Simulation summary

Task: estimate the r2SCAN meta-GGA result for monoclinic MgCu2SiSTe3 [No. 8].
Answer: heat of formation -0.44 eV per atom

Q: What does DFT-LDA give for La10MgCd [I4/mmm]?
A: The cell volume per atom is 33.0 Å3/atom.

Q: What does r²SCAN+D4 give for tetragonal sodium zinc arsenate [No. 82]?
A: The lowest optical phonon frequency at Γ (imaginary shown as negative) is 110.8 cm⁻¹, the direction-averaged optical dielectric constant is 2.791, the direction-averaged n(0) is 1.671 and the n_e − n_o is 0.009.

Task: estimate the SevenNet-0 (machine-learned potential) result for trigonal Y3Sb2Te [No. 164].
Answer: G_VRH 18.99 GPa, Young's modulus (Voigt–Reuss–Hill average) 51.47 GPa, elastic constant C11 82.66 GPa, elastic constant C12 39.27 GPa, elastic constant C13 53.79 GPa and elastic constant C33 73.82 GPa

Q: What does r2SCAN meta-GGA give for trigonal In2NP [No. 156]?
A: The cell volume per atom is 20.3 Å3/atom.

Task: estimate the OFR2 result for monoclinic AgAl3 [No. 13].
Answer: electronic density of states near the Fermi level (within about 0.2 eV) 0.333 states/eV per atom

Q: What does DFT (PBEsol) give for hexagonal strontium fluoride [No. 189]?
A: The lowest optical phonon frequency at Γ (imaginary shown as negative) is 57.85 cm⁻¹, the direction-averaged optical dielectric constant is 2.477, the direction-averaged n(0) is 1.574 and the n_e − n_o is -0.013.
In the lab, SrF2 (C1, Fm-3m) shows a refractive index of 1.442 (at 589 nm). In the lab, SrF2 (fluorite, Fm-3m) shows an electronic permittivity of 2.07 (80 K).

Q: What does r2SCAN meta-GGA give for tetragonal AgInCl4 [No. 82] (in the unit cell of NaInCl4)?
A: The average nearest-neighbor distance is 2.428 Å and the ⟨d_NN⟩ (Ag site, 4-fold coordination) is 2.641 Å.

Q: What does DFT (PBEsol) give for orthorhombic Sn5Ge2Si3 [No. 44] (ε_biax = -1.6% in the (100) plane)?
A: The electronic density of states near the Fermi level (within about 0.2 eV) is 0.131 states/eV per atom, the ΔE vs. the undeformed cell is 3.670 meV/atom and the mean in-plane stress (negative in compression) is -1.335 GPa.

Q: What does r2SCAN meta-GGA give for hexagonal BaAuSn [No. 187] (remark: doubtful: it relaxed to a cell whose proportions differ from the given one's by over 8%)?
A: The cell volume per atom is 31.5 Å3/atom.

Q: What does SevenNet-l3i5 (machine-learned potential) give for tetragonal BaPdGe3 [No. 107] (remark: without LO-TO splitting)?
A: The top zone-centre optical mode is 180 cm⁻¹.

Task: estimate the r2SCAN meta-GGA result for WNbFe [Imma].
Answer: lowest optical phonon frequency at Γ (imaginary shown as negative) 72.39 cm⁻¹

Q: What does DFT (PBEsol) give for orthorhombic RbBeCl3 [No. 36] (+1.6% strain applied along the [001] axis)?
A: The cell volume per atom is 27.1 Å3/atom.

Q: What does DFT (PBEsol) give for tetragonal Mg3Sc4Hf [No. 123]?
A: The heat of formation is -0.02 eV per atom.

Task: estimate the AM05+U result for orthorhombic MgMn2Hg2Te5 [No. 44] (in the unit cell of MgCd2Hg2Te5).
Answer: calculated energy band gap 0.37 eV

Task: estimate the PET-MAD-S 1.6 (machine-learned potential) result for MgCd2HgSe4 [I-42m] (+2.4% biaxial strain in the (001) plane, other dimensions held) (remark: without LO-TO splitting).
Answer: top zone-centre optical mode 259 cm⁻¹

Q: What does r2SCAN meta-GGA give for orthorhombic MgCd5Se6 [No. 21] (remark: without LO-TO splitting)?
A: The top zone-centre optical mode is 281 cm⁻¹.

Task: estimate the DFT-LDA result for monoclinic K2SnZn2Te4 [No. 12].
Answer: heat of formation -0.58 eV per atom

Q: What does r2SCAN meta-GGA give for tetragonal IrAu3 [No. 139] (in the unit cell of IrPt3)?
A: The electronic density of states near the Fermi level (within about 0.2 eV) is 0.894 states/eV per atom, the mean Fermi speed is 3.322 10⁵ m/s, the orientationally averaged unscreened plasma frequency is 5.222 eV, the in-plane Drude plasma frequency is 5.566 eV, the Drude ħω_p (c-axis component) is 4.455 eV and the orientationally averaged ρλ figure of merit is 9.570 10⁻¹⁶ Ω m².

Q: What does PBEsol on HSE06 bands+SOC give for CuPt-ordered Ga2PAs (ε_biax = +0.5% in the (0001) plane)?
A: The orientation-averaged electron mobility at 300 K is 1777 cm² V⁻¹ s⁻¹, the mean μ_e in the strained plane at 300 K is 2099 cm² V⁻¹ s⁻¹, the μ_p at 300 K (isotropic average) is 392.7 cm² V⁻¹ s⁻¹ and the average hole drift mobility in the plane of strain at 300 K is 498.2 cm² V⁻¹ s⁻¹.
Measurements on GaP0.5As0.5 (alloy, F-43m) find an electron mobility of 250 cm²/(V s) (single crystal, film, 1.5e+17 carriers per cm³, 300 K, epitaxial, n-type, Se, Te or Sn doped).

Task: estimate the DFT (PBEsol) result for chalcopyrite copper gallium selenide.
Answer: cell volume per atom 21.5 Å3/atom
In the lab, CuGaSe2 (I-42d) shows a volume of 21.76 Å³/atom (293 K, diffraction).

Q: What does r²SCAN+rVV10 give for orthorhombic Ga3AsN2 [No. 36]?
A: The cell volume per atom is 14.3 Å3/atom.

Q: What does RS-DDH give for trigonal CsYS2O8 [No. 164] (in the unit cell of CsScS2O8)?
A: The calculated E_g (direct) is 9.246 eV.

Task: estimate the optB88-vdW result for HfZr4Zn [P4/mmm] (remark: doubtful: it includes the strain energy of another functional's geometry).
Answer: heat of formation -0.07 eV per atom

Task: estimate the rev-vdW-DF2 result for tetragonal Cs2MgH4 [No. 139].
Answer: cell volume per atom 19.6 Å3/atom
In the lab, Cs2MgH4 (Pnma) shows a volume of 23.59 Å³/atom (diffraction).

Q: What does TPSS give for tetragonal ZrIn2Zn [No. 139]?
A: The heat of formation is -0.19 eV per atom.

Task: estimate the DFT (PBEsol) result for rhombohedral RbScTe2 [No. 166].
Answer: electron band mass 0.56 mₑ

Task: estimate the PET-OMAD-S (machine-learned potential) result for monoclinic K3LaY2Te6 [No. 12].
Answer: bulk elastic modulus 28 GPa

Task: estimate the r²SCAN+rVV10 result for Au2CdI4 [I-42m].
Answer: electron band mass 0.18 mₑ

Q: What does r2SCAN meta-GGA give for HfSi3CGe3 [Pmm2]?
A: The lowest optical phonon frequency at Γ (imaginary shown as negative) is 42.03 cm⁻¹.

Q: What does optPBE-vdW give for tetragonal VNb [No. 129]?
A: The electronic density of states near the Fermi level (within about 0.2 eV) is 1.600 states/eV per atom and the mean Fermi speed is 3.728 10⁵ m/s.

Q: What does DFT (PBEsol) give for cubic In4Te3N [No. 221]?
A: The cell volume per atom is 25.9 Å3/atom.